optB88-vdW predicts that cubic SrRuO3 has a net moment of 0.32 μB per atom. Measurements on SrRuO3 (Pnma) find a saturation moment per atom of 0.32 μB.
DFT (PBE) gives SrMgF4 [Cmc21] (+2% biaxial strain in the (001) plane) a longest distance from Sr to its first shell of neighbours of 2.973 Å and a strain normal to the (001) plane of -1.882 %.
PET-OMat-S+D3(BJ) (machine-learned potential) gives InGaAlN3 [Cm] (remark: without LO-TO splitting) a top optical phonon of 744 cm⁻¹.
HSE03 predicts that GaI3O9 [P63] has a calculated smallest direct gap of 4.294 eV. In the lab, it shows an optical gap of 3.94 eV (at an unstated temperature, by optical measurement).
DFT (PBE) gives Fe3N [P6322] (remark: doubtful) a density of 7.374 g/cm³. Experiment gives Fe3N (P6322) a density of 7.36 g/cm³.
r2SCAN meta-GGA predicts that HgZnSe2 [P3m1] (-1.6% biaxial strain in the (10-10) plane) has a volume of 25.6 Å³ per atom.
DFT (PBE) gives ordered In0.5Ga0.5As0.5Sb0.5 [P2221] a volume of 29.7 Å³ per atom.
DFT (PBE) gives InBAl2N4 [P3m1] a volume of 10.8 Å³ per atom.
WC predicts that Co3Fe [Pm-3m] has a density of states within about 0.2 eV of the Fermi level of 1.131 states/eV per atom, a mean Fermi velocity of 3.115 10⁵ m/s, a spin polarisation near the Fermi level of -47.97 % and a largest spin moment on one atom of 2.546 μB.
DFT (PBEsol) predicts that W6MoN7 [P-6m2] (+3% biaxial strain in the (11-20) plane, other dimensions held) has a density of states within about 0.4 eV of the Fermi level of 0.559 states/eV per atom and a mean in-plane stress, positive in tension of 24.36 GPa.
PET-OMat-S (machine-learned potential) gives L12 LaPb3 a volume of 30.9 Å³ per atom. Experiment gives it a volume of 30.16 Å³/atom (diffraction).
DFT (PBE) gives K3SbS3 [R3c] a calculated smallest direct gap of 2.750 eV.
HSE06@PBE gives In2AlGaP3As [Pmm2] a calculated smallest direct gap of 1.536 eV.
DFT-LDA predicts that ZnS [P63/mmc] (started as NiAs type) (remark: doubtful: it includes the strain energy of another functional's geometry) has an energy relative to the P63/mmc structure of 25.80 meV/atom.
DFT (PBE) predicts that B2 YZn (remark: without LO-TO splitting) has a top optical phonon of 140 cm⁻¹.
r2SCAN meta-GGA predicts that ordered GeS0.5Te0.5 [Cm] (at 6 GPa) has a calculated smallest direct gap of 0.349 eV.
DFT (PBEsol) predicts that Sr2TiPbO6 [P4/mmm] has a calculated band gap of 0.34 eV.
MACE-MPA-0+D3(BJ) (machine-learned potential) gives ordered Mg0.375Zn0.625O [P3m1] (P3m1 order with 38% unlike pairs) an energy relative to the P3m1 order with 12% unlike pairs of -1.546 meV/atom.
r2SCAN meta-GGA predicts that MgCuVF6 [P-31c] has a largest spin moment on one atom of 2.000 μB.
DFT (PBEsol) gives Ga3Al3NAs5 [Pm] a shortest distance from Al to its first shell of neighbours of 1.922 Å and a longest distance from Al to its first shell of neighbours of 2.422 Å.
GFN1-xTB (tight binding) predicts that ordered W0.25Mo0.75S2 [P-6m2] (remark: doubtful: it relaxed to a cell whose proportions differ from the given one's by over 8%) has a hole mass (harmonic mean over directions) of 0.862 m_e, a shear modulus (Hill average) of 27.13 GPa, a Young's modulus (Hill average) of 70.06 GPa, an elastic constant C11 of 163.1 GPa and an elastic constant C12 of 41.53 GPa.
DFT (PBEsol) gives Na4SrSe2I2 [P4/mmm] a density of 3.130 g/cm³, a mean distance to the nearest neighbour of 2.919 Å, a lattice constant a of 5.170 Å, a lattice constant c of 11.74 Å and a mean distance from the Na site to its 2 nearest neighbours of 2.731 Å.
DFT-LDA gives ZrMoN2 [P-3m1] (remark: doubtful) an energy of formation of -1.27 eV per atom.
optB88-vdW gives CrSBr [Pmmn] (no spin) a volume of 18.8 Å³ per atom.
DFT (PBE) gives NiMo [P4/mmm] a lowest optical phonon at the zone centre (negative if imaginary) of 175.3 cm⁻¹.
PBE+U predicts that LaYV2O6 [Pmn21] (+4.5% shear strain between [001] and [100]) has a largest spin moment on one atom of 1.804 μB.
revPBE+D3(BJ) predicts that ordered ZnGe0.5Si0.5N2 [Pc] (+1.5% biaxial strain in the (010) plane) (remark: doubtful) has a hole mass (harmonic mean over directions) of 1.103 m_e.
r2SCAN+rVV10 gives LuGaYN3 [Imm2] a volume of 12.5 Å³ per atom.
GLLB-SC gives a 2D sheet of GeSb2SeTe3 (+2.4% uniaxial strain in its plane, at right angles to a shortest lattice vector) a calculated band gap of 0.96 eV.
DFT (PBE) predicts that Pb2InNbO6 [Amm2] (+1% biaxial strain in the (100) plane) has a volume of 15.3 Å³ per atom.
DFT (PBEsol) gives fluorite-type CoSi2 a volume of 12.5 Å³ per atom. In experiments on it, the volume is 12.87 Å³/atom (diffraction).
r2SCAN meta-GGA gives gamma-Ni a density of 9.248 g/cm³, a mean distance to the nearest neighbour of 2.461 Å, a lattice constant a of 3.480 Å and a mean distance from the Ni site to its 12 nearest neighbours of 2.461 Å. When Ni (Fm-3m) is measured, the density is 8.9 g/cm³ (fibre) and a = 3.51 Å (ground state).